Task: estimate the PBEsol result for the (111) surface plane of β-MgPd₃ (Pm3̄m, No. 221) (slab thickness = 6.8 Å).
Answer: surface energy 1.52 J/m²

Task: estimate the LDA result for CrBr3 (R-3).
Answer: volume 24.7 Å³ per atom
In experiments on it, the volume is 25.74 Å³/atom (diffraction).

Task: estimate the LDA result for monoclinic Sn₂Pb₂P₂BrCl (P2/m, No. 10).
Answer: formation energy -0.53 eV per atom

Q: What does r2SCAN give for Zn substituting for In (site 1 of 3) in In7PAs6 (R3) (1 in 14)?
A: The substitution energy is 0.80 eV.

Q: What does MACE-MPA-0 (machine-learned potential) give for a neutral magnesium-on-aluminum antisite (MgAl) in cubic MgCdAl₄O₈ (F4̄3m, No. 216) (28-atom supercell, elemental reference states)?
A: The formation energy is 1.78 eV.

Q: What does PET-OMat-S (machine-learned potential) give for orthorhombic HgCdTe₂ (Fdd2, No. 43)?
A: The volume is 36.7 Å³ per atom.

Q: What does PBEsol give for the (10-10) surface of HfSi (P63/mmc) (6.5 Å film)?
A: The work function is 4.54 eV.

Q: What does PBE+D3(BJ) give for a two-dimensional structure of monoclinic MoReS₄ (C2/m, No. 12) (thickness 1 layer)?
A: The density of states within about 0.2 eV of the Fermi level is 0.506 states/eV per atom.

Task: estimate the WC result for monoclinic In₄Ga₂P₃As₃ (Cm, No. 8) (remark: doubtful: it includes the strain energy of another functional's geometry).
Answer: formation energy -0.24 eV per atom

Q: What does HSE06@PBE give for monoclinic BaSrF₂I₂ (P2₁/m, No. 11)?
A: The calculated band gap is 5.07 eV.

Q: What does PBEsol give for the (010) surface plane of orthorhombic BiSI (bismuth thioiodide) (Pnma, No. 62) (slab thickness = 8.3 Å)?
A: The surface energy is 0.37 J/m².

Task: estimate the r²SCAN+D3(BJ)-ATM result for CdI2-type hafnium(IV) sulfide.
Answer: volume 22.6 Å³ per atom

Task: estimate the HSE06 result for the (001) surface plane of rocksalt lead monotelluride (slab thickness = 16.1 Å).
Answer: ionization energy 4.80 eV
Experimentally, PbTe (Fm-3m) has an ionisation energy of 4.9 eV (photoemission threshold).

Q: What does MACE-MPA-0 (machine-learned potential) give for CaMg3F8 (Pm-3m)?
A: The volume is 11.2 Å³ per atom.

Q: What does SCAN give for the (100) surface plane of tetragonal GeSc₂Te₄ (I4̄m2, No. 119) (slab thickness = 8.9 Å) (remark: doubtful: it includes the strain energy of another functional's geometry)?
A: The surface energy is 0.31 J/m².

Task: estimate the PBE result for a two-dimensional structure of SnWS₄.
Answer: work function 5.89 eV

Task: estimate the r2SCAN result for a neutral Ru vacancy in ThRu2Ge2 (I4/mmm) (25-atom cell, from the pure elements).
Answer: formation energy 1.49 eV

Q: What does PBE+D3 give for neutral fluorine in an interstitial position (Fᵢ) in trigonal BaMg₂Bi₂ (P3̄m1, No. 164) ((0001) biaxial strain ε = +1.5%, 30-atom cell, relative to the pure elements) (remark: doubtful: it includes the strain energy of another functional's geometry)?
A: The formation energy is -3.88 eV.

Task: estimate the PBEsol result for a sheet of NbWTe3S (remark: doubtful).
Answer: work function 4.79 eV

Q: What does LDA give for CdTe (cadmium(II) telluride) (remark: doubtful)?
A: The static dielectric constant is 12.7.
As measured, CdTe (F-43m) has a static permittivity of 10.2 (zincblende, 300 K).

Q: What does PBE give for orthorhombic TiVSi₄ (Amm2, No. 38)?
A: The lattice constant a is 3.569 Å, the lattice constant b is 3.482 Å and the lattice constant c is 13.25 Å.

Task: estimate the PBE+D3(BJ) result for a sheet of BiSbSeTe2 (R3m) (1 layer).
Answer: formation energy -0.16 eV per atom

Task: estimate the r2SCAN result for triclinic Sr₆Si₄Sb₇Se (P1̄, No. 2) (intermediate defect pair).
Answer: shortest distance between the two Se atoms 4.759 Å

Q: What does PBEsol give for the (001) surface plane of rocksalt lutetium monobismuthide (Fm3̄m, No. 225) (slab thickness = 15.5 Å)?
A: The density of states within about 0.2 eV of the Fermi level is 0.139 states/eV per atom.

Q: What does PBE+D3(BJ) give for a sheet of H2CdO2 (P-3m1) (3 layers)?
A: The calculated smallest direct gap is 1.921 eV.

Q: What does PBE+D3(BJ) give for monoclinic InTeI (P2₁/c, No. 14)?
A: The electron effective mass is 0.26 electron masses.

Q: What does LDA give for the (110) surface plane of tetragonal YScInN₃ (I4mm, No. 107) (slab thickness = 4.7 Å) (remark: doubtful: it includes the strain energy of another functional's geometry)?
A: The surface energy is 1.15 J/m².

Task: estimate the LAK result for a two-dimensional structure of trigonal SnSSe (P3m1, No. 156) (4L).
Answer: hole mass (harmonic mean over directions) 0.405 m_e

Q: What does PET-MAD-S 1.6 (machine-learned potential) give for a neutral Cu interstitial in AlP (Imm2) (under +0.8% of biaxial strain in the (110) plane, 32-atom cell, Al-rich)?
A: The formation energy is 0.98 eV.

Task: estimate the HSE06@PBE result for the (010) surface plane of orthorhombic SiO₂ (silicon(IV) oxide) (Pna2₁, No. 33) (slab thickness = 10.6 Å).
Answer: electron affinity 3.75 eV
Experimentally, SiO2 (phase not stated) has an electron affinity of 0.9 eV.

Task: estimate the PBEsol+D3 result for orthorhombic Al₃AsPSb (C222₁, No. 20) (remark: doubtful: it includes the strain energy of another functional's geometry).
Answer: formation energy -0.33 eV per atom

Q: What does r2SCAN give for rock-salt HfN (Fm-3m)?
A: The bulk modulus is 292 GPa.
When it is measured, the bulk modulus is 260 GPa.